formula  symmetry  system  functional  remark  result  measured
CoNiSbI  P3m1  (11-20) face, 3.9 Å film  PBE  -  work function 4.1 eV  -
CoPd  P-6m2  -  r²SCAN  -  density of states within about 0.2 eV of the Fermi level 0.882 states/eV per atom; mean Fermi velocity 3.817 10⁵ m/s; spin polarisation near the Fermi level -72.19 %; largest spin moment on one atom 2.152 μB  CoPd (alloy, Fm-3m): ordered moment 2 μB (for Co, neutron diffuse scattering)
HfO2  P42/nmc  (100) surface, 5.3 Å film  HSE06@PBE  -  ionization energy 5.8 eV  -
rock-salt ytterbium telluride  -  (001) face, 15.6 Å film  HSE03  4f levels left out  computed band gap 2.0 eV  bulk YbTe (Fm-3m): band gap 1.75 eV (upper end of a quoted experimental range)
Ti4AlC2As  P-6m2  -  PBEsol  -  density of states within about 0.4 eV of the Fermi level 0.484 states/eV per atom  -
Pb2Sn4S3Se3  Pm  neutral vacant lead site (next to 5 S and 1 Se), 24-atom cell  AM05  -  computed gap between filled and empty levels 0.162 eV  -
L12 Fe3Ga  -  (111) face, 4.2 Å film  PBE  -  magnetic moment 1.9 μB per atom  -
ordered HgS0.8Te0.2  I-4m2  -  PET-MAD-S 1.6 (machine-learned potential)  -  elastic constant C44 19.20 GPa; Poisson's ratio (Hill average) 0.381  -
In2GaAlN4  I-4  neutral indium-on-aluminum antisite, under +1.5% of biaxial strain in the (001) plane, 32-atom cell, from the pure elements  PBE+D3  doubtful: it includes the strain energy of another functional's geometry  formation energy 3.7 eV  -
BaAl4  I4/mmm  (100) face, 13.7 Å film  PBEsol  doubtful: it includes the strain energy of another functional's geometry  surface energy 0.9 J/m²  -
NaCl-type lutetium monoselenide  -  zirconium atom occupying a lutetium lattice site, 1 in 16  PBE  doubtful  substitution energy 0.9 eV  -
RuNiSi  P-62m  -  PET-OMat-S (machine-learned potential)  -  elastic constant C44 106.0 GPa; Poisson's ratio (Hill average) 0.361; longitudinal speed of sound in a polycrystal 5.968 km/s; transverse speed of sound in a polycrystal 2.781 km/s; elastic Debye temperature 401.6 K  -
ordered Sn0.5Si0.5  I-4m2  (100) face, 10.7 Å film  PBE  -  mean distance to the nearest neighbour 2.745 Å; distance between the film's outermost nuclei 8.202 Å; shortest distance between two atoms 2.715 Å  -
Ga4AlP2As3  Cm  -  PBE0  -  computed band gap 2.7 eV  -
ordered BeBr1.5Cl0.5  Cm  -  LDA  -  hole mass (harmonic mean over directions) 3.271 m_e  -
B20 cobalt monosilicide  P213  (001) face, 8.8 Å film  rSCAN  doubtful: it includes the strain energy of another functional's geometry  surface energy 2.1 J/m²  -
w-boron nitride  P63mc  titanium atom occupying a boron lattice site, 1 in 24  PBE  doubtful  net spin moment of the cell 1 μB  -
zinc-blende cadmium sulfide  F-43m  (110) face, 10.5 Å film  PBE  -  surface energy 0.4 J/m²  -
Tl2HF  -  two-dimensional (2D) nanosheet  PBE  doubtful  electron affinity 3.1 eV  -
BaBiO2Cl  Cmcm  (100) surface, 11.6 Å film  PBE  doubtful: it includes the strain energy of another functional's geometry  surface energy 0.8 J/m²  -
MoCoAl10  R-3  zinc atom occupying an aluminum lattice site (next to 9 Al and 3 Co), 10% Zn  rSCAN  -  density of states within about 0.4 eV of the Fermi level 0.324 states/eV per atom  -
silicon (Si)  -  (111) face, 9.4 Å film, hydrogen-capped  PBEsol  -  surface energy relative to the bulk and H2 molecules 0.134 J/m²  -
β-hafnium nitride iodide  -  -  PBE+D3(BJ)  -  formation energy -1.6 eV per atom  -
YRh2Si2  I4/mmm  (100) surface, 6.0 Å film  r²SCAN  -  mean distance to the nearest neighbour 2.489 Å; distance between the film's outermost nuclei 4.152 Å; shortest distance between two atoms 2.335 Å  -